GGA-PBEsol predicts that Li2Cd2NAs (R3m, rhombohedral) (external pressure of 5 GPa) has an a of 4.038 Å, a c of 19.41 Å, a density ρ of 5.955 g cm⁻³, a nearest-neighbor distance averaged over all atoms of 2.293 Å, a minimum distance from N to its nearest neighbors of 2.061 Å and a distance from N to its farthest first-shell neighbor of 2.431 Å.
GGA-PBEsol gives BaMoO3 (Pm-3m, cubic) (lattice parameters set to BaPbO3 values) a calculated E_gap of 0.00 eV.
PBE0@PBE predicts that ordered Ge0.75Si0.25O2 (Immm, orthorhombic) (uniaxially strained by -3.6% along [100], zero transverse strain) has a calculated Eg (direct) of 5.226 eV.
Stillinger-Weber (force field) gives CdHgS2 (P3m1) (+1.6% biaxial strain in the (10-10) plane) a lowest q = 0 optical phonon frequency ν_opt (minus sign if imaginary) of 73.39 cm-1.
GGA-PBE gives rock salt scandium monobismuthide (Fm-3m, cubic) (remark: without LO-TO splitting) an ω_max(Γ) of 183 cm-1.
GGA-PBEsol gives ordered In0.75Ga0.25P (R3m, rhombohedral) a calculated E_gap of 0.49 eV. Measurements on In0.75Ga0.25P (P63mc) find a band gap of 1.6 eV (nanostructure, 10 K, photoluminescence assigned to band-to-band emission).
r²SCAN predicts that Ge2SiC (P-4m2, tetragonal) ((001) in-plane biaxial strain of -2%) has a DOS near EF (about ±0.2 eV) of 0.058 states/eV per atom.
SevenNet-0 (machine-learned potential) predicts that InAlZnO4 (R3m, rhombohedral) ((0001) in-plane biaxial strain of +1%) has a volume of 11.8 Å3/atom.
r²SCAN+rVV10 predicts that ordered PbHf0.5Ti0.5O3 (P4/mmm, tetragonal) has a heat of formation of -2.67 eV atom⁻¹.
GGA-PBE gives ordered Cd0.4Hg0.2Zn0.4S (Cm, monoclinic) (-0.5% uniaxial strain parallel to [010]) an a of 13.42 Å, a lattice parameter b of 4.017 Å, a c of 9.980 Å, a density ρ of 5.047 g cm⁻³, a nearest-neighbor distance averaged over all atoms of 2.441 Å and a minimum distance from Zn to its nearest neighbors of 2.352 Å.
DFT-LDA predicts that SiC (P63/mmc) has a volume of 8.1 Å3/atom. Measurements on SiC (27-layer polytype, R3m) find a volume of 10.34 Å³/atom (diffraction).
GGA-PBEsol predicts that InBPSb (Pmm2, orthorhombic) has a heat of formation of 0.18 eV atom⁻¹.
GGA-PBE gives Y2Sc2InN5 (R3m, rhombohedral) ((11-20) in-plane biaxial strain of -1.5%) a volume of 12.8 Å3/atom.
GGA-PBE predicts that Y2Ni2BiSb (R3m) (remark: doubtful: the gap is so narrow that the bands may be inverted) has an average electron effective mass of 0.75 m0.
SevenNet-l3i5 (machine-learned potential) gives yttrium orthoniobate (P-4m2, tetragonal) a volume of 11.8 Å3/atom. In experiments on YNbO4 (C2/c), the volume is 12.36 Å³/atom (diffraction).
SevenNet-l3i5 (machine-learned potential) predicts that Pb3ZrTi2O9 (P4mm, tetragonal) (+3% uniaxial strain parallel to [110]) has a strain energy per atom of 3.845 meV atom⁻¹ and a uniaxial stress σ (positive in tension) of 2.841 GPa.
revPBE predicts that PbSnSTe (R3m) (+1.2% biaxial strain in the (11-20) plane) has a strain energy per atom of 1.355 meV atom⁻¹ and a mean in-plane stress (negative in compression) of 0.558 GPa.
WC gives indium(II) selenide (Pnma, orthorhombic) (remark: doubtful: it includes the strain energy of another functional's geometry) a relative energy vs. the Pnnm polymorph of 102.1 meV atom⁻¹.
GGA-PBEsol gives GeSiN2O (Cm, monoclinic) a volume of 12.8 Å3/atom.
GGA-PBE predicts that o-hafnium dioxide (Pca2_1, orthorhombic) ((001) in-plane biaxial strain of -1.2%) has a volume of 11.2 Å3/atom. In experiments on unstrained HfO2 (P21/c), the volume is 11.53 Å³/atom (diffraction).
GGA-PBE gives ordered Sn0.5Si0.5O2 (P2, monoclinic) ((001) in-plane biaxial strain of -1%) (remark: doubtful) a hole effective mass (harmonic mean over directions) of 5.385 m0.
GGA-PBEsol predicts that ordered Ge0.1Si0.9 (R3m, rhombohedral) ((0001) in-plane biaxial strain of -1.5%) (remark: doubtful: the gap is so narrow that the bands may be inverted) has an average electron effective mass of 0.26 m0.
r²SCAN gives magnesium germanium nitride (R-3m, rhombohedral) ((0001) in-plane biaxial strain of +1%) a relative permittivity εr (electronic contribution, averaged over directions) of 5.900, a zero-frequency electronic refractive index (directional average) of 2.429 and a double refraction (ne − no) of -0.220.
GGA-PBE predicts that Er3Cr4Pd8 (Fm-3m) has an a of 12.77 Å.
r²SCAN predicts that L12 PtNi3 (Pm-3m) has a DOS near EF (about ±0.2 eV) of 1.201 states/eV per atom, a near-EF spin polarization of -75.33 % and a highest spin moment of any atom of 0.900 μ_B.
DFT-LDA gives Sr3Ga3Si2TaO14 (P321) (remark: doubtful: it includes the strain energy of another functional's geometry) a heat of formation of -3.02 eV atom⁻¹.
PET-OMat-S (machine-learned potential) predicts that γ-tin difluoride ((001) in-plane biaxial strain of +1%) has a strain energy per atom of 0.303 meV atom⁻¹ and a mean in-plane stress (negative in compression) of 0.245 GPa.
GGA-PBEsol predicts that ordered Mg0.5Zn0.5GeO3 (R3, rhombohedral) has a heat of formation of -1.94 eV atom⁻¹.
GGA-PBE predicts that MnPtPd2Fe4 (Pmmm, orthorhombic) has a volume of 13.8 Å3/atom.
GGA-PBEsol predicts that ordered TaGe0.5Si1.5 (C2, monoclinic) has a DOS near EF (about ±0.2 eV) of 0.329 states/eV per atom.
AM05 predicts that Fe3Co4Ni2Si3 (P-3m1, trigonal) has a near-EF spin polarization of -52.62 % and a highest spin moment of any atom of 2.735 μ_B.
PET-OMat-S (machine-learned potential) gives Ag2PdSn (P3m1, trigonal) a volume of 19.2 Å3/atom.